Simulation summary

crystal, symmetry, system, method, result, measured
orthorhombic Cu2Si3O7, Cmc2_1, -, r²SCAN+U+rVV10, density 3.03 g/cm³; energy above competing phases 85 meV/atom, -
rhombohedral Bi2(SeO4)3, R-3, -, HSE06, calculated band gap 4.78 eV, -
Gd6CmO12, R-3, -, HSE06, calculated least direct gap 1.64 eV, -
α-tin monoxide, -, -, r²SCAN+rVV10, volume 17.2 Å³ per atom, volume = 17.48 Å³/atom (diffraction)
rhombohedral Y2Cu15, R-3m, (10-11) slab, r2SCAN, surface energy 1.53 J/m², -
Ni8GeSi7, P-1, -, r2SCAN, formation energy -0.44 eV per atom, -
orthorhombic Sm2ZrS5, Pnma, -, r2SCAN, shear modulus 47 GPa; Young's modulus 119 GPa, -
tetragonal BaLa2Ni2B2ON2, I4/mmm, -, "a learned potential, on a structure that the potential relaxed and DFT didn't", "volume by a learned potential, on a structure that it relaxed and DFT didn't 14.47 Å³ per atom; formation energy by a learned potential, on a structure that it relaxed and DFT didn't -1.313 eV per atom; energy above rivals by a learned potential, on a structure that it relaxed and DFT didn't 56 meV per atom", -
Ca8Cd7As6Se6, Cm, (001) surface, r2SCAN, surface energy 0.53 J/m², -
orthorhombic Mo3NiPt2, Pmma, -, r2SCAN, density 14.09 g/cm³; energy above competing phases 30 meV/atom; cohesive energy 5.68 eV/atom; states at Fermi level 0.75 per eV per atom, -
rhombohedral Cs2AuH2, R-3m, (01-18) slab, r²SCAN+rVV10, surface energy 0.09 J/m², -
monoclinic MoIrPt2, C2/m, -, r2SCAN, bulk modulus 306 GPa, -